First-principles data

Crystal  Symmetry  Case  Theory  Remark  Result  measured
indium  Im-3m  -  PBE  -  a 3.816 angstrom; density 6.863 g/cm^3; avg. NN distance rNN 3.305 angstrom; average distance between In and its 8 nearest neighbours 3.305 angstrom  In (distorted ccp, I4/mmm): density = 7.31 g/cm³
NiAs-type SnPt  -  Ag atom occupying a Pt lattice site (AgPt), doped with 25% silver  r2SCAN  -  a 4.181 angstrom; c lattice constant 5.552 angstrom; avg. dopant–NN distance (8 neighbors) 2.864 angstrom; change in average atomic volume 3.244 %  -
CsKBr2  R-3m  -  PBE  -  a 4.970 angstrom; c lattice constant 24.57 angstrom; density 3.145 g/cm^3; avg. NN distance rNN 3.470 angstrom; closest atom–atom distance 3.412 angstrom  -
NbCoTe2  -  Mg substituting for Co in a sheet, 1 in 8  PBEsol  -  a 6.239 angstrom; cell parameter along the b axis 7.840 angstrom; thickness between the outermost atoms 4.775 angstrom; avg. dopant–NN distance (9 neighbors) 2.841 angstrom; areal strain based on area per atom 2.614 %  -
Li4SrSe2I2  P4/mmm  Te substituting for I (4-fold site), 1 in 8  PBEsol  -  a 4.703 angstrom; c lattice constant 11.24 angstrom; avg. dopant–NN distance (4 neighbors) 3.286 angstrom; change in average atomic volume -0.204 %  -
LaLuY2O6  Cm  -  r2SCAN  -  a 13.35 angstrom; cell parameter along the b axis 3.649 angstrom; c lattice constant 6.546 angstrom; density 6.934 g/cm^3; avg. NN distance rNN 2.258 angstrom; β angle of the conventional unit cell 118.1 deg  -
WHfN2  Pmm2  C atom occupying a N lattice site (CN) (next to 4 Hf and 2 W), substituted fraction x = 1/16  PBEsol  -  a 2.865 angstrom; cell parameter along the b axis 2.934 angstrom; c lattice constant 5.116 angstrom; avg. dopant–NN distance (6 neighbors) 2.217 angstrom; change in average atomic volume 0.337 %  -
BTO  Amm2  with -2.4% equibiaxial strain applied parallel to (001)  PBEsol  -  a 3.860 angstrom; cell parameter along the b axis 5.519 angstrom; c lattice constant 5.782 angstrom  BaTiO3 (Amm2): a = 3.99, b = 5.669, c = 5.682 Å (diffraction, on the paper's own axes)
tin tetrafluoride  I4/mmm  O atom occupying a F lattice site (OF) (1-fold site), +0.8% equibiaxial strain parallel to (001), O doping level 5%  rev-vdW-DF2  -  a 4.157 angstrom; c lattice constant 7.897 angstrom; mean shortest interatomic distance from the doping site 1.970 angstrom; change in average atomic volume 0.532 %  -
AuInSn2  P-6m2  Zn substituting for Au, 25% Zn  r2SCAN  -  a 4.470 angstrom; c lattice constant 11.93 angstrom; avg. dopant–NN distance (8 neighbors) 2.863 angstrom; change in average atomic volume -0.732 %  -
1T-PtSSe  -  -  PBE+D3(BJ)  -  a 3.680 angstrom; c lattice constant 4.684 angstrom; density 9.255 g/cm^3; avg. NN distance rNN 2.453 angstrom; average spacing between adjacent layers 4.684 angstrom  -
TiZr2HfO8  Cmm2  -  PBEsol  -  a 6.750 angstrom; cell parameter along the b axis 6.756 angstrom; c lattice constant 6.326 angstrom; density 6.180 g/cm^3; avg. NN distance rNN 2.017 angstrom; average distance between Ti and its 6 nearest neighbours 1.981 angstrom  -
A7 antimony  -  -  PBE  -  a 4.375 angstrom; c lattice constant 11.54 angstrom; density 6.343 g/cm^3; avg. NN distance rNN 2.950 angstrom; closest atom–atom distance 2.950 angstrom  a = 4.3, c = 11.252 Å (A7, alpha-arsenic type), density = 6684 kg/m³ (α, 293 K)
aluminium telluride  R3  Mg atom occupying an Al lattice site (MgAl) (site 2 of 2), doped with 6.25% magnesium  PBE+D3(BJ)  -  a 7.133 angstrom; c lattice constant 20.84 angstrom; avg. dopant–NN distance (4 neighbors) 2.806 angstrom; change in average atomic volume -0.298 %  -
ordered Fe2As0.5P0.5  P4mm  Ge atom occupying an As lattice site (GeAs), substituted fraction x = 1/4  PBE  not the ground state  a 3.531 angstrom; c lattice constant 5.812 angstrom; avg. dopant–NN distance (9 neighbors) 2.457 angstrom; change in average atomic volume -1.040 %  -
Au2Ti  I4/mmm  Zr atom occupying a Ti lattice site (ZrTi), -0.8% equibiaxial strain parallel to (001), Zr doping level 11.1%  PBEsol  -  a 3.386 angstrom; c lattice constant 8.584 angstrom; avg. dopant–NN distance (10 neighbors) 2.821 angstrom; change in average atomic volume 0.824 %  -